Calculated properties

compound  symmetry  system  method  remark  result  measured
InGaCu2Se4  I-4, #82  -1.2% biaxial strain in the (001) plane  PET-OMat-S (machine-learned potential)  -  strain energy 1.402 meV per atom; mean in-plane stress (negative in compression) -0.783 GPa  -
BiCd2  P6_3/mmc, #194  at 6 GPa  GGA-PBE  -  lattice parameter along the a axis 5.251 Å; c-axis length 6.054 Å; ρ 9.964 g/cm3; mean distance to the closest neighbouring atom 3.027 Å  -
TaNi3  Pmmn  +1% uniaxial strain along [001]  GGA-PBE  -  volume 12.4 Å³ per atom  unstrained TaNi3 (Pmmn): volume = 12.22 Å³/atom (diffraction)
SiC  P3m1  -  PET-OMat-S (machine-learned potential)  -  ΔEf 0.28 eV atom⁻¹  SiC (β, cubic, F-43m): formation enthalpy = -0.338 eV/atom (298 K)
TlI (thallium monoiodide)  F-43m, #216  -  r2SCAN+rVV10  -  relative energy E_rel vs. the CsCl-type polymorph 211.2 meV per atom  -
NiPt7GeSi7  Pm, #6  +1.2% uniaxial strain along [010]  GGA-PBE  -  distance from Si to its farthest first-shell neighbor 2.951 Å; average transverse strain -0.427 %  -
omeiite (OsAs2)  Pnnm  -  GGA-PBEsol  -  lowest zone-center optical phonon frequency (negative if imaginary) 129.5 cm-1  -
SnSi3  P3m1, #156  +3.6% uniaxial strain along [1-100]  PET-MAD-S 1.6 (machine-learned potential)  -  lowest zone-center optical phonon frequency (negative if imaginary) 82.52 cm-1  -
Al8O8TeSe3  C2/m, #12  at 2.5 GPa  GGA-PBEsol  -  volume 15.0 Å³ per atom  -
Ga2BAs3  P3m1  -  GGA-PBE  -  lattice parameter along the a axis 3.863 Å; c-axis length 9.560 Å; ρ 5.040 g/cm3; mean distance to the closest neighbouring atom 2.291 Å; shortest bond length from As to its first coordination sphere 2.081 Å; distance from As to its farthest first-shell neighbor 2.488 Å  -
TaAs2 (tantalum diarsenide)  C2/m, #12  -  GGA-PBEsol  -  volume 17.7 Å³ per atom  -
HfZr2N3  P-3m1  -  vdW-DF-cx  -  computed band gap Eg 0.00 eV  -
Ti2WNbO8  Immm, #71  -  r²SCAN  -  lattice parameter along the a axis 5.840 Å; b-axis length 6.627 Å; c-axis length 6.819 Å; ρ 6.297 g/cm3; mean distance to the closest neighbouring atom 1.975 Å; shortest bond length from Ti to its first coordination sphere 1.961 Å  -
MgGeSn2O6  R3, #146  -  GGA-PBE  doubtful: the result may have an error that comes from the set-up or the analysis  mean first-shell distance ⟨R⟩ for the Sn site 2.105 Å  -
CdZnSe2  P63mc  -3% biaxial strain in the (0001) plane  GGA-PBEsol  -  directional harmonic mean hole mass ⟨1/mh*⟩⁻¹ 0.181 m_0; strain energy 15.09 meV per atom; mean in-plane stress (negative in compression) -3.142 GPa  -
NbTaTi2O8  Pm, #6  +2.4% biaxial strain in the (100) plane  PET-OMat-S (machine-learned potential)  -  strain energy 10.61 meV per atom; mean in-plane stress (negative in compression) 6.056 GPa  -